DFT results

When cubic Cu2Zn (Fm-3m) is calculated with DFT (r2SCAN), the calculated VBM–CBM gap is 0.00 eV.

We ran DFT (r2SCAN) on cubic LiO6V4 (Ia-3) and found that its ΔHf is -2.36 eV atom⁻¹.

We ran DFT (r2SCAN) on hexagonal nickel monosilicide (P6/mmm) and found that its atomic volume is 12.6 Å^3/atom. Measurements on NiSi (Pnma) find a volume of 12.10 Å³/atom (diffraction).

When orthorhombic IrRe (101) (Pmma) is calculated with DFT (r2SCAN), the E_vac − EF is 4.80 eV.